First-principles data

## tetragonal Ta4W(210) surface [I4/m, No. 87]
r2SCAN+rVV10 results
surface energy: 3.15 J m⁻²

## tetragonal ordered Hg0.2Cd0.8Te [I-4, No. 82]
a fit to the RPA's screening (on r2SCAN's bands) results
inverse screening length μ: 1.12 Å⁻¹

## monoclinic CuNbO3 [C2/m, No. 12]
DFT (r2SCAN) results
V/N: 13.8 Å^3/atom
experiment: volume = 13.54 Å³/atom (diffraction)

## D019 Ti3Ga [P63/mmc]
r2SCAN, from the Fermi surface results
mean intraband plasma frequency: 2.43 eV

## beta-SnSe
HSE06 with spin-orbit coupling results
ΔEg (smallest vertical gap minus band gap, HSE06 with SOC): 0.22 eV
HSE06 band gap reduction due to spin-orbit coupling: 0.03 eV

## tetragonal CaCu4As3 [P4/mmm, No. 123]
DFT (r2SCAN) results
maximum phonon frequency ω_max at the Gamma point (no NAC): 217 1/cm
frequency of the lowest-lying optical mode: -25 1/cm

## AuSeO3 [P-1]
DFT (r2SCAN) results
theoretical EP at the smallest direct gap: 0.01 eV

## rhombohedral TiNb3O6 [R-3, No. 148]
HSE06, on the structure from r2SCAN, of the electrons alone, at long wavelengths results
Δn (HSE06): 0.113
index of refraction calculated with HSE06: 2.759

## monoclinic Y2IrGe [P21/m, No. 11]
the Boltzmann equation for a metal (r2SCAN, scaled by Ziman's formula, with PBEsol's spin-orbit correction) results
Ziman resistivity ρe-ph at T = 77 K: 18.24 μΩ·cm

## tetragonal BaCo2Ge2 [I4/mmm, No. 139]
DFT (r2SCAN) results
net magnetic moment μ: 0.00 Bohr magnetons per atom

## triclinic Bi6CoO12 [P-1, No. 2]
DFT (r2SCAN) results
net magnetic moment μ: 0.00 Bohr magnetons per atom

## hexagonal BaNiO3 [P63cm, No. 185], treated as non-magnetic
DFT (r2SCAN) results
formation energy from the elements: -1.96 eV per atom

## C40 TaSi2 [P6422, No. 181]
DFT (r2SCAN) results
B0: 196 GPa
experiment: bulk modulus = 192.5 GPa (295 K, resonant ultrasound spectroscopy)

## tetragonal Cu2InAlS4 [I-4, No. 82]
a thermal average over PBEsol's bands (fitted to HSE06's) results
conduction-band conductivity mass m*σ based on HSE06 band energies: 0.236 m0

## trigonal V2Mn3Al [P-3m1, No. 164]
r2SCAN, for the best-conducting or the mean polarisation results
remark: above a zero of ε1 at 1.14 eV that is too damped to count
energy of the lowest-lying plasmon mode for the most conducting or the mean polarization: 16.08 eV

## monoclinic Lu2Hf2O7 [C2/m, No. 12]
DFT (r2SCAN) results
density ρ: 7.92 g/cm^3
formation energy with respect to competing phases: 129 meV atom⁻¹
crystal binding energy relative to isolated atoms: 7.47 eV per atom
experiment: Lu2Hf2O7 (defect-fluorite, Fm-3m): density = 9.95 g/cm³

## C15 CaPt2 [Fd-3m]
DFT (r2SCAN) results
B0: 148 GPa

## orthorhombic BaAg6O4 [Pnna, No. 52]
hybrid DFT (HSE06) results
V/N: 18.1 Å^3/atom
experiment: volume = 17.40 Å³/atom (diffraction)

## monoclinic Cu2SiS3
Boltzmann equation in r2SCAN results
off-diagonal fraction κOD/κL at room temperature (BTE, r2SCAN): 3.42 %
highest-to-lowest directional ratio of lattice thermal conductivity κl at room temperature obtained by solving the BTE with r2SCAN force constants: 1.20
minimum principal component of κph(300 K) from the BTE at the r²SCAN level: 4.23 W/(m·K)
mean ratio of phonon line width to phonon frequency at room temperature (DFT-BTE, r2SCAN): 3.80 %
r²SCAN-calculated mean κph at room temperature: 4.54 W/(m·K)
experiment: thermal conductivity = 1.2 W/(m K) (low-temperature allotrope, polycrystal, 298 K)

## RbLi2BO3 [Pnma], (010) surface
r2SCAN+rVV10 results
surface energy: 0.61 J m⁻²

## NaB6 [Pm-3m], (110) surface
DFT (PBEsol) results
surface energy: 1.82 J m⁻²

## orthorhombic GdNiSi3(101) surface [Cmmm, No. 65]
r2SCAN+rVV10 results
surface energy: 1.78 J m⁻²

## tetragonal CaHgSi2P4(101) surface [I-4, No. 82]
DFT (r2SCAN) results
remark: perhaps lowered by a distortion
surface energy: 0.65 J m⁻²

## tetragonal Hf4AlP(112) surface [I422, No. 97]
DFT (r2SCAN) results
surface energy: 2.19 J m⁻²